First-principles data

When cubic CaCsBr3 is calculated with MACE-MPA-0 (machine-learned potential), the lowest zone-centre optic mode frequency (negative when imaginary) is 31.48 cm⁻¹.

We ran PBEsol on fluorite-type PtAl2 (Fm-3m) and found that its lowest zone-centre optic mode frequency (negative when imaginary) is 238.7 cm⁻¹.

When PtCoFe2 (P4mm) is calculated with MACE-MPA-0 (machine-learned potential), the lowest zone-centre optic mode frequency (negative when imaginary) is 44.20 cm⁻¹.

When 4H-SiC (P63mc) (+0.5% uniaxial strain along [0001]) is calculated with PBEsol, the lowest zone-centre optic mode frequency (negative when imaginary) is 188.6 cm⁻¹ and the mean clamped-ion dielectric constant is 7.194. In the lab, unstrained SiC (4-layer polytype, P63mc) shows an electronic permittivity of 6.78 (along c, fit to measured refractive indices).

We ran r2SCAN+D4 on Li4NH (I41/a) and found that its lowest zone-centre optic mode frequency (negative when imaginary) is 170.4 cm⁻¹, its mean clamped-ion dielectric constant is 4.604, its polarization-averaged long-wavelength refractive index is 2.146 and its optical anisotropy Δn (n_e − n_o) is -0.135.

When SnS (Pnma) (uniaxial [001] strain of +2%) is calculated with SevenNet-l3i5 (machine-learned potential), the lowest zone-centre optic mode frequency (negative when imaginary) is 26.26 cm⁻¹.

When Mn2LuCsO6 (P-6m2) is calculated with MACE-MPA-0 (machine-learned potential), the lowest zone-centre optic mode frequency (negative when imaginary) is -310.4 cm⁻¹.

We ran r2SCAN on SrTiO3 (P4mm) (on the lattice of BaTiO3) and found that its lowest zone-centre optic mode frequency (negative when imaginary) is -119.3 cm⁻¹, its mean clamped-ion dielectric constant is 5.088, its polarization-averaged long-wavelength refractive index is 2.256 and its optical anisotropy Δn (n_e − n_o) is -0.157. In the lab, unstrained SrTiO3 (cubic perovskite, Pm-3m) shows an electronic permittivity of 5.1 (single crystal, ellipsometry). In the lab, unstrained SrTiO3 (cubic, Pm-3m) shows a refractive index of 2.409 (at 589 nm, synthetic). In the lab, unstrained SrTiO3 (phase not stated) shows a size of the birefringence of 0.001 (single crystal, 99% 18O-substituted, ferroelectric, approximate low-temperature maximum, zero field, rotating analyzer).

When ZnCoO2 (P3m1) is calculated with rigid-ion Morse (force field) (remark: not the ground state), the lowest zone-centre optic mode frequency (negative when imaginary) is 111.3 cm⁻¹.

We ran PET-MAD-S 1.6 (machine-learned potential) on WRuCN (Pmn21) and found that its lowest zone-centre optic mode frequency (negative when imaginary) is 120.5 cm⁻¹.

When TiSi2 (Fm-3m) is calculated with MACE-MPA-0 (machine-learned potential), the lowest zone-centre optic mode frequency (negative when imaginary) is 217.7 cm⁻¹.

We ran LDA on ZnMgNa2 (P63/mmc) (cell parameters taken from Na2MgCd) and found that its lowest zone-centre optic mode frequency (negative when imaginary) is 45.51 cm⁻¹.